Simulation summary

formula  symmetry  case  expt.  method  result
MnP-type platinum silicide  -  -  a = 5.61, b = 3.6, c = 5.95 Å (powder, X-ray diffraction, on the paper's own axes), density = 12.4 g/cm³ (orthorhombic, 298 K)  GGA-PBE  lattice constant a 5.655 Å; lattice constant b 3.628 Å; lattice constant c 5.993 Å; density 12.05 g/cm³; mean distance to the nearest neighbour 2.438 Å; shortest distance from Si to its first shell of neighbours 2.438 Å
YTi2Ga2Sb  P4mm, tetragonal  at 2 GPa  -  GGA-PBE  lattice constant a 4.085 Å; lattice constant c 7.328 Å; density 6.053 g/cm³; mean distance to the nearest neighbour 2.757 Å
Sn3Si4C5Ge2  Cm  at 3 GPa  -  r²SCAN  lattice constant a 13.12 Å; lattice constant b 3.158 Å; lattice constant c 9.982 Å; density 5.411 g/cm³; mean distance to the nearest neighbour 2.026 Å; shortest distance from Si to its first shell of neighbours 1.816 Å
post-perovskite calcium iridate  -  at 12 GPa  CaIrO3 (Cmcm): a = 3.135, b = 9.877, c = 7.296 Å (100 K, diffraction, on the paper's own axes)  GGA-PBE  lattice constant a 3.160 Å; lattice constant b 9.557 Å; lattice constant c 7.237 Å; density 8.518 g/cm³; mean distance to the nearest neighbour 2.058 Å; shortest distance from O to its first shell of neighbours 1.960 Å
Nb6AlSiC4  P-6m2, hexagonal  -  -  GGA-PBEsol  lattice constant a 3.106 Å; lattice constant c 18.62 Å; density 7.050 g/cm³; mean distance to the nearest neighbour 2.281 Å; shortest distance from C to its first shell of neighbours 2.164 Å; longest distance from C to its first shell of neighbours 2.227 Å
LaPt2B  P6222  +3% biaxial strain in the (0001) plane  unstrained LaPt2B (P6222): a = 5.522, c = 7.898 Å (diffraction)  GGA-PBE  lattice constant a 5.730 Å; lattice constant c 7.675 Å; density 12.32 g/cm³; mean distance to the nearest neighbour 2.387 Å; shortest distance from La to its first shell of neighbours 3.089 Å; longest distance from La to its first shell of neighbours 3.455 Å
C15 Be2Ta  -  at 6 GPa  Be2Ta (C15, Fd-3m) at ambient pressure: a = 6.507 Å; Be2Ta (Fd-3m) at ambient pressure: density = 8.95 g/cm³  r²SCAN  lattice constant a 6.437 Å; density 9.908 g/cm³; mean distance to the nearest neighbour 2.407 Å; shortest distance from Be to its first shell of neighbours 2.276 Å; longest distance from Be to its first shell of neighbours 2.276 Å; change in volume -3.218 %
PtNi4Zn5  C2/m, monoclinic  +1.5% uniaxial strain along [100]  -  GGA-PBEsol  lattice constant a 7.775 Å; lattice constant b 3.772 Å; lattice constant c 8.298 Å; density 10.37 g/cm³; mean distance to the nearest neighbour 2.480 Å; shortest distance from Ni to its first shell of neighbours 2.455 Å